Simulation summary

[r2SCAN] LuZnSi (space group P63/mmc): E_form = -0.63 eV/atom
[r2SCAN] Ru2NbAl (space group Fm-3m): mass per unit volume = 9.18 g cm⁻³, energy relative to competing phases = -185 meV per atom, energy of cohesion = 6.40 eV/atom, N(E_F) = 0.04 per eV per atom
[r2SCAN+U] monoclinic V2O3: G-modulus = 97.6 GPa, Young's modulus E = 255 GPa; vs experiment: V2O3 (α-Al2O3 type (trigonal), R-3c): shear modulus 81.2 GPa (single crystal, 298 K, Hill average, ultrasonic pulse)
[r2SCAN+rVV10] LuBiSe3 (space group Fddd): E_form = -1.24 eV/atom
[r2SCAN+rVV10] NaCu3Te2 (space group R-3m): mass per unit volume = 6.42 g cm⁻³, energy relative to competing phases = 55 meV per atom, energy of cohesion = 3.37 eV/atom
[r2SCAN] CeRu3B2 (space group P6/mmm): mass per unit volume = 9.79 g cm⁻³, energy relative to competing phases = -26 meV per atom, energy of cohesion = 6.41 eV/atom, N(E_F) = 0.65 per eV per atom
[HSE06] BaAl2O(BO3)2 (space group R32): calculated E_g = 6.38 eV; vs experiment: optical gap 6.19 eV
[r2SCAN] V2CN (space group P4/mmm): mean atomic volume = 8.9 A^3/atom